Relaxed structures from a DFT study of Ba on Be's site in BeO (P63mc)

They can include metastable forms and reference structures, such as a clean host or a free molecule. Learned potentials proposed many of the starting structures, and made any amorphous part.

A periodic cell (BaBe51O52, charge -3, net moment 1 μB), relaxed in DD-RSH-CAM with forces of up to 0.30 eV/Å left:
104
Lattice="6.7271 6.991 0 -2.6908 9.3213 0 4.0363 2.3303 8.741" pbc="T T T"
Be 1.402 4.066 0.006
Be 5.342 11.086 0.035
O 0.005 6.213 1.643
O -1.348 8.556 1.632
O 1.337 8.552 1.635
O -0.006 10.847 1.632
O 2.703 10.877 1.636
O 4.024 13.24 1.632
O 1.352 3.911 1.671
O 4.029 3.866 1.653
O 2.71 6.236 1.655
O 5.362 6.221 1.656
O 4.039 8.549 1.653
O 5.38 10.914 1.685
Be 2.673 3.087 2.174
Be 4.032 5.424 2.206
Be 1.357 5.464 2.195
Be -0.004 7.776 2.176
Be 2.692 7.786 2.179
O 6.724 8.586 2.21
Be 1.351 10.1 2.171
Be 4.047 10.103 2.176
Be 2.7 12.423 2.156
Be 5.38 12.459 2.188
Be 4.02 14.785 2.17
Be 5.359 7.768 2.292
Be -1.332 10.09 2.308
Be 6.724 10.16 2.325
O 2.738 12.392 3.748
O 2.639 3.072 3.779
O 4.017 5.394 3.848
O 1.352 5.475 3.812
O -0.006 7.777 3.807
O 2.679 7.799 3.804
O 1.359 10.093 3.794
O 4.059 10.085 3.813
O 5.384 12.448 3.8
O 4.02 14.766 3.806
O 5.302 7.729 3.905
O 8.11 7.705 3.901
O 6.708 10.198 3.915
Be 4.041 3.749 4.347
Be 6.725 8.551 4.307
Be 2.702 10.842 4.348
Be 4.043 13.209 4.32
Be 1.34 3.928 4.375
Be 2.682 6.245 4.373
Be 5.343 6.191 4.406
Be 4.019 8.543 4.399
Be 1.327 8.554 4.363
Be 0.001 10.846 4.426
Be 5.369 10.912 4.396
Be 6.727 13.227 4.403
Be 5.362 15.507 4.419
O 4.102 3.337 5.799
O 2.671 6.415 5.941
O 2.759 10.71 5.948
O 8.012 10.915 5.937
O 4.063 13.177 5.911
O 5.386 6.281 5.99
O 4.057 8.549 6.029
O 1.31 8.553 5.991
O 6.736 8.573 5.99
O 5.371 10.889 6.02
O 6.626 13.286 5.955
O 5.3 15.489 6.032
O 6.684 17.657 5.963
Be 2.803 12.314 6.425
Be 8.059 7.723 6.523
Be 5.419 7.797 6.532
Be 2.644 7.851 6.544
Be 1.31 10.108 6.491
Be 6.749 10.128 6.52
Be 5.43 12.461 6.508
Be 6.681 14.739 6.517
Be 2.717 3.456 6.563
Be 4.069 10.065 6.553
Be 3.89 14.678 6.563
Be 3.951 5.635 6.704
Be 8.667 12.209 6.729
O 8.909 9.795 8.021
O 3.231 12.083 7.974
O 6.706 5.388 8.24
O 4.034 6.19 8.197
O 8.013 7.637 8.215
O 2.576 7.941 8.204
O 5.509 7.892 8.197
O 4.097 9.977 8.212
O 6.642 10.148 8.198
O 5.528 12.447 8.193
O 6.718 14.775 8.204
O 8.05 17.161 8.186
O 8.132 12.469 8.278
Ba 4.085 3.919 8.613
Be 4.066 8.499 8.714
Be 9.292 8.472 8.674
Be 6.78 8.601 8.716
Be 2.802 10.771 8.682
Be 7.981 10.845 8.704
Be 5.366 10.88 8.708
Be 4.174 13.125 8.679
Be 6.795 13.222 8.706
Be 5.35 15.478 8.731
Be 8.013 15.626 8.717

A periodic cell (BaBe51O52, charge -4), relaxed in DD-RSH-CAM with forces of up to 0.11 eV/Å left:
104
Lattice="6.7271 6.991 0 -2.6908 9.3213 0 4.0363 2.3303 8.741" pbc="T T T"
Be 1.396 4.058 0.037
Be 5.354 11.069 0.034
O -1.35 8.56 1.648
O 1.339 8.551 1.642
O 2.703 10.869 1.638
O 4.029 13.238 1.635
O 1.34 3.914 1.694
O 4.032 3.866 1.664
O 0.004 6.215 1.651
O 2.708 6.235 1.666
O 5.367 6.23 1.667
O 4.043 8.545 1.662
O -0.012 10.841 1.653
O 5.378 10.91 1.698
Be 2.667 3.086 2.173
Be 4.036 5.423 2.216
Be 1.354 5.467 2.212
Be -0.004 7.778 2.188
Be 2.69 7.785 2.194
Be 1.35 10.099 2.189
Be 4.041 10.105 2.196
Be 2.706 12.418 2.16
Be 5.378 12.46 2.198
Be 4.026 14.786 2.187
Be 5.341 7.765 2.339
O 6.719 8.592 2.277
Be -1.323 10.083 2.345
Be 6.716 10.176 2.361
O 2.746 12.396 3.738
O 2.619 3.074 3.761
O 1.352 5.475 3.82
O 0.003 7.772 3.805
O 2.684 7.8 3.813
O 1.347 10.092 3.8
O 4.06 10.089 3.82
O 5.385 12.448 3.801
O 4.025 14.774 3.811
O 4.025 5.394 3.851
O 5.289 7.737 3.92
O 8.12 7.713 3.921
O 6.702 10.216 3.941
Be 4.033 3.735 4.31
Be 6.728 8.556 4.322
Be 4.043 13.217 4.334
Be 1.34 3.935 4.389
Be 2.688 6.241 4.396
Be 5.36 6.205 4.425
Be 1.327 8.549 4.384
Be 4.012 8.556 4.43
Be 2.683 10.853 4.412
Be 5.353 10.92 4.418
Be 6.725 13.229 4.418
Be 0.011 10.855 4.453
Be 5.376 15.512 4.463
O 4.056 3.23 5.714
O 2.666 6.387 5.941
O 2.724 10.598 5.942
O 8.02 10.909 5.949
O 4.074 13.186 5.899
O 5.417 6.364 5.976
O 1.313 8.518 6.003
O 4.071 8.537 6.049
O 6.744 8.595 6.002
O 5.358 10.89 6.034
O 6.616 13.27 5.961
O 5.403 15.533 6.014
O 6.684 17.678 5.993
Be 2.72 3.385 6.54
Be 8.07 7.695 6.513
Be 2.659 7.818 6.538
Be 5.43 7.816 6.539
Be 1.328 10.093 6.48
Be 4.029 10.076 6.548
Be 6.741 10.138 6.52
Be 5.394 12.476 6.503
Be 2.662 12.783 6.544
Be 6.669 14.738 6.501
Be 6.175 5.191 6.722
Be 8.741 12.178 6.736
Be 4.099 5.453 6.757
O 8.908 9.777 8.038
O 3.196 12.096 8.002
O 4.045 6.126 8.227
O 8.004 7.628 8.229
O 2.593 7.919 8.215
O 5.495 7.887 8.221
O 4.092 9.979 8.224
O 6.634 10.147 8.209
O 5.512 12.445 8.206
O 6.723 14.763 8.219
O 8.044 17.144 8.205
O 6.698 5.395 8.304
O 8.141 12.451 8.283
Ba 4.043 3.87 8.71
Be 9.284 8.443 8.672
Be 4.064 8.504 8.722
Be 6.775 8.594 8.722
Be 2.797 10.771 8.665
Be 7.973 10.838 8.701
Be 5.355 10.884 8.711
Be 4.154 13.12 8.699
Be 6.794 13.213 8.699
Be 5.348 15.466 8.723
Be 8.019 15.61 8.718

A periodic cell (BaBe51O52, charge +1, net moment 1 μB), relaxed in DD-RSH-CAM:
104
Lattice="6.7271 6.991 0 -2.6908 9.3213 0 4.0363 2.3303 8.741" pbc="T T T"
Ba 0.011 1.551 0.117
O 1.323 3.87 1.643
O 4.02 3.862 1.649
O -0.002 6.215 1.637
O 2.695 6.217 1.646
O 5.365 6.238 1.645
O 1.341 8.545 1.636
O 4.057 8.534 1.634
O -1.344 8.572 1.633
O -0.017 10.851 1.645
O 2.716 10.874 1.646
O 5.409 10.876 1.639
O 4.023 13.229 1.646
Be 2.688 3.096 2.188
Be 4.017 5.41 2.183
Be 1.349 5.457 2.168
Be 0.011 7.755 2.173
Be 2.673 7.77 2.171
Be 1.375 10.09 2.168
Be 4.05 10.1 2.178
Be 2.687 12.43 2.183
Be 5.373 12.457 2.17
Be 4.031 14.77 2.174
O 6.721 8.544 2.283
Be 5.217 7.68 2.354
Be -1.188 10 2.357
Be 6.723 10.285 2.356
O 2.686 3.102 3.844
O 1.348 5.447 3.8
O 4.034 5.423 3.835
O 0 7.76 3.816
O 2.683 7.781 3.809
O 1.351 10.093 3.801
O 4.052 10.091 3.82
O 2.687 12.43 3.833
O 5.384 12.433 3.808
O 4.042 14.771 3.81
O 5.335 7.748 3.924
O 8.111 7.733 3.925
O 6.721 10.152 3.925
Be 2.68 6.232 4.335
Be 2.695 10.859 4.33
Be 4.048 13.214 4.329
Be 1.357 3.921 4.383
Be 4.036 3.877 4.388
Be 5.389 6.187 4.381
Be 1.337 8.546 4.355
Be 6.728 8.549 4.445
Be 4.001 8.554 4.403
Be 0.033 10.865 4.382
Be 5.352 10.904 4.402
Be 6.732 13.205 4.354
Be 5.391 15.494 4.404
O 2.662 6.251 5.95
O 2.692 10.828 5.949
O 4.081 13.217 5.946
O 5.425 6.224 5.978
O 4.031 8.541 6.026
O 1.333 8.554 5.999
O 6.736 8.556 6.036
O 5.359 10.886 6.025
O 8.045 10.908 5.98
O 6.741 13.211 5.998
O 5.38 15.509 6.026
O 6.728 17.829 5.979
O 4.037 3.883 6.098
Be 4.033 5.568 6.465
Be 2.668 7.796 6.536
Be 9.309 10.037 6.479
Be 1.343 10.101 6.521
Be 4.035 10.083 6.548
Be 2.809 12.36 6.452
Be 5.413 12.438 6.537
Be 8.083 12.446 6.52
Be 4.039 14.737 6.531
Be 6.732 14.755 6.545
Be 8.067 7.734 6.551
Be 5.389 7.778 6.55
Be 6.706 10.117 6.55
O 4.032 5.94 8
O 8.985 9.849 8.012
O 3.13 12.178 7.991
O 6.689 5.384 8.195
O 8.011 7.653 8.202
O 5.435 7.839 8.198
O 2.623 7.878 8.194
O 4.073 10.014 8.196
O 6.637 10.11 8.196
O 5.513 12.434 8.196
O 8.134 12.427 8.188
O 6.73 14.759 8.2
O 8.052 17.146 8.191
Be 5.409 6.343 8.679
Be 4.048 8.532 8.722
Be 9.291 8.45 8.683
Be 6.731 8.564 8.726
Be 2.791 10.784 8.674
Be 7.944 10.84 8.678
Be 5.363 10.87 8.721
Be 4.182 13.141 8.678
Be 6.793 13.213 8.732
Be 9.399 13.362 8.679
Be 5.355 15.475 8.733
Be 8.037 15.588 8.732

A periodic cell (BaBe51O52, charge +2, net moment 2 μB), relaxed in DD-RSH-CAM with forces of up to 0.26 eV/Å left:
104
Lattice="6.7271 6.991 0 -2.6908 9.3213 0 4.0363 2.3303 8.741" pbc="T T T"
Be 1.505 4.034 0.032
Be 0.007 6.222 0.003
Be 5.247 11.06 0.026
Be 1.343 13.148 -0.001
Ba 0.002 1.613 0.072
O 1.328 3.87 1.649
O -0.001 6.211 1.646
O 2.692 6.213 1.647
O 5.365 6.235 1.648
O 1.339 8.546 1.64
O 4.051 8.534 1.637
O -1.344 8.571 1.634
O -0.016 10.852 1.642
O 2.716 10.874 1.647
O 5.404 10.877 1.643
O 4.03 13.223 1.646
O 4.022 3.859 1.654
Be 2.7 3.086 2.204
Be 4.018 5.408 2.184
Be 1.35 5.47 2.19
Be 0.013 7.756 2.183
Be 2.665 7.77 2.178
O 6.72 8.547 2.245
Be 1.375 10.087 2.175
Be 4.035 10.093 2.196
Be 2.692 12.428 2.187
Be 5.373 12.47 2.194
Be 4.034 14.769 2.173
Be 5.213 7.677 2.344
Be -1.185 9.998 2.348
Be 6.722 10.286 2.372
O 2.689 3.1 3.847
O 1.345 5.445 3.811
O 4.037 5.424 3.846
O -0.002 7.764 3.822
O 2.686 7.778 3.813
O 1.348 10.092 3.804
O 4.048 10.092 3.824
O 2.69 12.427 3.835
O 5.384 12.433 3.818
O 4.043 14.769 3.808
O 8.103 7.739 3.914
O 5.344 7.75 3.913
O 6.723 10.148 3.929
Be 2.672 6.236 4.325
Be 2.691 10.856 4.338
Be 4.049 13.214 4.337
Be 1.357 3.917 4.391
Be 4.04 3.864 4.359
Be 5.405 6.192 4.364
Be 1.336 8.548 4.355
Be 6.732 8.548 4.444
Be 4.005 8.556 4.397
Be 0.03 10.86 4.385
Be 5.35 10.902 4.408
Be 6.729 13.21 4.362
Be 5.389 15.499 4.401
O 2.671 6.247 5.96
O 5.413 6.222 5.982
O 4.032 8.537 6.023
O 9.414 8.507 5.985
O 1.331 8.55 6.003
O 6.734 8.552 6.04
O 2.694 10.83 5.958
O 5.363 10.882 6.028
O 8.045 10.904 5.992
O 4.08 13.214 5.96
O 6.745 13.209 6.006
O 5.376 15.509 6.028
O 4.036 3.901 6.103
Be 4.033 5.522 6.304
Be 2.664 7.807 6.521
Be 5.392 7.788 6.532
Be 9.295 10.024 6.484
Be 1.342 10.1 6.52
Be 4.038 10.081 6.548
Be 2.824 12.348 6.459
Be 5.417 12.432 6.539
Be 8.076 12.441 6.521
Be 4.046 14.734 6.527
Be 6.729 14.753 6.547
Be 8.066 7.729 6.553
Be 6.701 10.113 6.553
O 4.043 6.02 8.035
O 9.003 9.854 8.031
O 3.114 12.183 8.012
O 6.691 5.385 8.206
O 8.01 7.658 8.209
O 5.407 7.811 8.197
O 2.643 7.854 8.194
O 4.066 10.019 8.198
O 6.632 10.095 8.201
O 5.511 12.425 8.198
O 8.141 12.419 8.201
O 6.736 14.755 8.207
O 8.053 17.134 8.192
Be 9.301 8.448 8.695
Be 6.733 8.563 8.731
Be 2.78 10.783 8.687
Be 7.935 10.823 8.698
Be 5.36 10.865 8.728
Be 4.191 13.13 8.694
Be 6.776 13.209 8.739
Be 8.035 15.591 8.737
